Calculated properties

PBEsol run on wurtzite aluminium nitride, 10 GPa finished: volume = 10 Å³ per atom [observed: AlN (P63mc) at ambient pressure: volume 10.43 Å³/atom (diffraction)]
r2SCAN run on rhombohedral MoSiC₂ [R3m, rhombohedral] finished: volume = 12 Å³ per atom